DFT (LDA) run on LiHg3 in P63/mmc, (0001) surface, 7.1 Å film finished: work function = 4.37 eV
DFT-PBE run on TiIrO4 in Cmmm (remark: without LO-TO splitting) finished: highest zone-center phonon frequency = 742 cm⁻¹
DFT (LDA) run on (100) ordered FeSe0.5Te0.5 surface in Pmmn, 5.8 Å film finished: density of states within about 0.2 eV of the Fermi level = 1.159 states/eV per atom, spin polarisation near the Fermi level = -43.69 %, largest spin moment on one atom = 1.432 μB
DFT (r2SCAN) run on ordered Sn0.125Ge0.875 in R3m finished: lattice constant a = 4.097 Å, lattice constant c = 40.19 Å
DFT (LDA) run on ordered In0.25Ga0.75As in Amm2, neutral As vacancy (V(As)) (next to 2 Ga and 2 In), 32-atom cell (remark: doubtful) finished: net spin moment of the cell = 0.409 μB, largest spin moment on one atom = 0.090 μB
DFT-PBEsol run on ordered Al0.75Ga0.25N in Pm-3m, neutral N vacancy (V(N)) (next to 6 Al), 32-atom cell, from the pure elements finished: formation energy = 5.86 eV
r2SCAN+D3(BJ) run on niningerite (MgS), (110) surface plane, 5.5 Å film finished: ionization potential = 4.86 eV
DFT-PBE run on PtPd2NiGe4 in Pm finished: density of states within about 0.4 eV of the Fermi level = 0.292 states/eV per atom
vdW-DF-cx run on ordered W0.5Mo0.5Te2 in Cm, ultrathin sheet, 1 layer finished: mean electron effective mass = 0.44 electron masses
AM05 run on (11-20) LiVO2 surface in R-3m, 4.1 Å film finished: surface energy = 1.53 J/m²
PET-OMat-S (machine-learned potential) run on InY2AlN4 in P3m1, (11-20) surface, 5.4 Å film finished: surface energy = 1.09 J/m²
DFT-PBE run on ordered Sn0.2Si0.8C in P3m1, neutral Si vacancy (V(Si)) (site 2 of 4), 30-atom cell (remark: doubtful: the moment doesn't fit the electron count, so bands are partly filled on this k-mesh) finished: net spin moment of the cell = 1.604 μB, largest spin moment on one atom = 0.291 μB
vdW-DF-cx run on (100) Cd2ZnS2Se surface in I-4m2, 8.1 Å film finished: electron affinity = 4.10 eV
DFT-PBEsol run on cristobalite-type BPO4, neutral antisite P on the B sublattice (P(B)), 30-atom cell, from the pure elements finished: formation energy = 5.18 eV
SevenNet-0 (machine-learned potential) run on (110) antifluorite Mg2Sn surface, 11.9 Å film finished: surface energy = 0.59 J/m²
DFT-PBEsol run on zinc-blende ZnS in F-43m finished: volume = 19.2 Å³ per atom [expt.: volume 19.84 Å³/atom (diffraction)]
DFT-PBE run on CdHgZnTe3 in Imm2 (remark: doubtful: the gap is so narrow that the bands may be inverted) finished: mean electron effective mass = 0.02 electron masses
DFT-PBE run on TiTaCN in R3m finished: density of states within about 0.2 eV of the Fermi level = 0.326 states/eV per atom, mean Fermi velocity = 6.856 10⁵ m/s
DFT-PBEsol run on GeSn3Si2N8 in C2 finished: lattice constant a = 9.759 Å, lattice constant b = 7.139 Å, lattice constant c = 6.792 Å
RPBE run on rock-salt TaC in Fm-3m (remark: doubtful: it includes the strain energy of another functional's geometry) finished: formation energy = -0.62 eV per atom [expt.: formation enthalpy -144.7 kJ/mol (298 K)]
HSE06@PBE run on Pb5S4Te in I4/m, (110) surface, 13.4 Å film finished: electron affinity = 3.27 eV
DFT-PBEsol run on Hf2Zr2CN3 in R3m finished: formation energy = -1.70 eV per atom
DFT (LDA) run on In2AlAs3 in I-4m2, Si dopant on an Al site (Si(Al)), 1 in 5 finished: calculated gap between filled and empty levels = 0.000 eV
MACE-MPA-0 (machine-learned potential) run on IrPtO4 in P-42_1m finished: volume = 11.2 Å³ per atom